Simulation summary

r²SCAN gives monoclinic hafnium titanium nitride (Hf$_2$Ti$_2$N$_3$) [No. 12] a volume of 12 Å³ per atom.
r²SCAN gives monoclinic intermetallic Pr$_2$AgAu [No. 11] a ρ of 9.03 g/cm³, an energy above the convex hull of competing phases of 4 meV per atom and an electronic density of states at the Fermi level N(E$_F$) of 0.72 per eV per atom.
Boltzmann equation in r²SCAN+U gives ilmenite-type NiMnO$_3$ (temperature: 300) an average phonon linewidth-to-frequency ratio at room temperature from the Boltzmann transport equation with r2SCAN+U of 0.79 % and a proportion of κ$_{lat}$ due to intermode phonon tunnelling at room temperature (Boltzmann transport, r²SCAN+U) of 0.97 %.
r²SCAN+rVV10 gives orthorhombic intermetallic Sc$_5$Ga$_2$Bi$_2$ [No. 64] a current spin polarization (I$_{maj}$ − I$_{min}$)/(I$_{maj}$ + I$_{min}$) of 57 %, a root mean square Fermi velocity of 1.64 10⁵ m/s, a minimum plasma energy ħω_p over all directions of 0.66 eV, a resistivity–MFP product of 80.4 10⁻¹⁶ Ω m², a resistivity times electron mean free path along the axis where the product is smallest of 55.6 10⁻¹⁶ Ω m² and a ρ × λ (worst-case axis) of 183.3 10⁻¹⁶ Ω m².
r²SCAN gives tetragonal intermetallic NaPd$_2$In$_4$ [No. 123] a lowest principal value of ρ$_e$-ph at room temperature from r2SCAN with any correction for spin-orbit interaction of 11.40 μΩ·cm.
r²SCAN predicts that tetragonal intermetallic Ta$_2$Ga [No. 140] has an elastic shear modulus of 132 GPa and a Young's modulus (Y) of 325 GPa.
Boltzmann equation in r²SCAN+rVV10 predicts that monoclinic Cd$_2$Sn$_2$SbP$_3$ [No. 5] has an off-diagonal share of the lattice thermal conductivity at room temperature from r2SCAN Boltzmann transport of 0.55 %, a ratio of largest to smallest principal lattice thermal conductivity at room temperature from the phonon Boltzmann equation at the r²SCAN level of 1.21, a worst-direction phonon thermal conductivity k$_{ph}$ at room temperature (Boltzmann transport, r2SCAN) of 7.62 W/(m·K), an average relative linewidth ⟨Γ/ω⟩ at room temperature from the r2SCAN phonon Boltzmann equation of 0.83 % and an average lattice thermal conductivity at room temperature from the Boltzmann transport equation with r2SCAN of 8.38 W/(m·K).
hybrid HSE06, Reuss's bound at 300 K gives orthorhombic gadolinium aluminate a B$_{Reuss}$ at room temperature from HSE06 of 192.9 GPa. Experimentally, it has a bulk modulus of 203 GPa (perovskite, isotropic aggregate).
r²SCAN predicts that cubic tantalum ruthenium antimonide (TaRuSb) [No. 216] has a formation energy of -0.5 eV atom⁻¹.
r²SCAN+rVV10, harmonic gives hexagonal Bi$_3$OTe$_3$ [No. 176] a lowest cell-doubling phonon frequency (r2SCAN, negative if imaginary) of 9 cm⁻¹, a max. phonon frequency at q = 0 (r2SCAN, without NAC) of 399 cm⁻¹, a minimum optical phonon frequency at q = 0 (r2SCAN, imaginary given as negative) of 3 cm⁻¹, an average phonon frequency ⟨ω⟩ calculated with r2SCAN of 113 cm⁻¹, a r2SCAN ZPE of 21.1 meV per atom and an upper-to-lower edge frequency ratio of the lowest phonon band gap (r2SCAN, 1 if no gap) of 1.12.
r²SCANh gives orthorhombic barium samarium oxide (BaSm$_2$O$_4$) [No. 62] a volume of 16 Å³ per atom.
r²SCAN+rVV10 predicts that RbLa2Ag3Te8 [P4mm] has a K$_0$ of 37 GPa.
r²SCAN predicts that monoclinic Ti$_3$O(PO$_4$)$_3$ [No. 11] has a volume of 13 Å³ per atom.
r²SCAN predicts that HfBaSi3O9 [P-6c2] has a lattice thermal conductivity along the most conductive direction at room temperature (BTE, r2SCAN) of 3.71 W/(m·K).
HSE predicts that tetragonal cesium magnesium phosphide (CsMg$_4$P$_3$) [No. 123] has a computed minimum direct band gap of 2.17 eV, a ρ of 2.66 g/cm³ and an energy above the convex hull of competing phases of -5 meV per atom.
r²SCAN predicts that monoclinic palladium platinum silicide (PdPtSi$_2$) [No. 11] has a r2SCAN square-wire resistivity ρ (w = 8 nm, T = 300 K) of 28.4 μΩ·cm.
r²SCAN+U+rVV10 gives FeOCl [Pmmn] a K$_0$ of 44 GPa. As measured, it has a bulk modulus of 45 GPa (FeOCl type, 6 K, XRD equation of state).
r²SCAN+rVV10 gives triclinic CaAs$_2$P [No. 2] an energy above the convex hull of competing phases of 24 meV per atom, a cohesive energy of the solid of 3.67 eV atom⁻¹ and an electronic density of states at the Fermi level N(E$_F$) of 0.01 per eV per atom.
r²SCAN, from the optical spectrum gives K2NiF4-type Sr$_2$CrO$_4$ a Drude plasma energy ħω_p of 1.73 eV.
Boltzmann equation in the hybrid HSE06 predicts that spinel zinc indate has a coherence fraction κ$_C$/κ$_L$ at room temperature (HSE06, BTE) of 2.57 %, a κ$_L$ anisotropy (max/min) at room temperature from the HSE06 phonon BTE of 1.00, a lowest principal lattice thermal conductivity (LTC) at room temperature from an HSE06 phonon BTE calculation of 17.13 W/(m·K), a HSE06-BTE average phonon linewidth normalized by frequency at room temperature of 1.61 %, an orientationally averaged κ$_{ph}$ at room temperature from the BTE with HSE06 force constants of 17.13 W/(m·K) and an average lattice thermal conductivity at room temperature for a grain size of 20 nm (HSE06) of 4.08 W/(m·K).
Boltzmann equation in r²SCAN gives chalcopyrite AuInTe$_2$ an average relative linewidth ⟨Γ/ω⟩ at room temperature from the r2SCAN phonon Boltzmann equation of 9.56 %.
r²SCAN+rVV10 gives chalcopyrite MgGeSb$_2$ a volume of 31 Å³ per atom.
r²SCAN gives Sc2NaS3 [P-3m1] an elastic shear modulus of 46 GPa and a Young's modulus (Y) of 113 GPa.
r²SCAN predicts that ScTi2N3 [P-3m1] has a K$_0$ of 267 GPa.